Calculated properties

## CuPt2Co (Pmmm)
PBE results
formation energy per atom: -0.11 eV per atom

## HgCd2Te3 (I-4m2), under biaxial strain of -2.4% in the (001) plane
Stillinger-Weber (force field) results
remark: without LO-TO splitting
top zone-centre optical mode: 204 cm^-1

## Pb6SeS2Te3 (P31m)
PBEsol results
volume per atom: 37.9 Å3/atom

## L12 Ni3Mn (Pm-3m), uniaxially strained by -1% along [111]
PBE results
density of states within about 0.2 eV of the Fermi energy: 1.014 states/eV per atom
spin polarization around the Fermi energy: 1.71 %
largest local magnetic moment (spin contribution): 3.225 μ_B
E_strain: 1.131 meV atom⁻¹
uniaxial stress σ (positive in tension): -3.216 GPa
experiment: unstrained Ni3Mn (Pm-3m): ordered moment 3.18 μB (powder, for Mn, ordered, W = 0.905, neutron diffraction)

## SnSi5 (P3m1)
LDA results
remark: doubtful: it includes the strain energy of another functional's geometry
formation energy per atom: 0.10 eV per atom

## CdPbSSe (P-6m2)
PET-OMAD-S+D3(BJ) (machine-learned potential) results
volume per atom: 29.6 Å3/atom

## ZrHfSe4, nanosheet
r²SCAN results
valence band maximum below the vacuum level: 5.94 eV

## alpha-VAg3O4, (001)-plane biaxial strain: -2.25%, cell clamped out of plane
PET-OMAD-S+D3(BJ) (machine-learned potential) results
E_strain: 7.545 meV atom⁻¹
mean in-plane stress (negative in compression): -4.267 GPa

## SnSiGe2O8 (P-1), under biaxial strain of +0.5% in the (001) plane
PBEsol results
effective mass of electrons: 0.21 mₑ

## 2H-ZnSe
PBE results
volume per atom: 23.5 Å3/atom
experiment: volume 22.39 Å³/atom (diffraction)

## W3MoSe8 (Pmm2), at 1.5 GPa
PBEsol results
remark: doubtful
effective mass of electrons: 0.68 mₑ

## MoSe2, nanosheet, uniaxially strained in-plane by +1%, normal to a shortest lattice vector
PBEsol results
calculated smallest valence-to-conduction band gap at the same k-point: 1.530 eV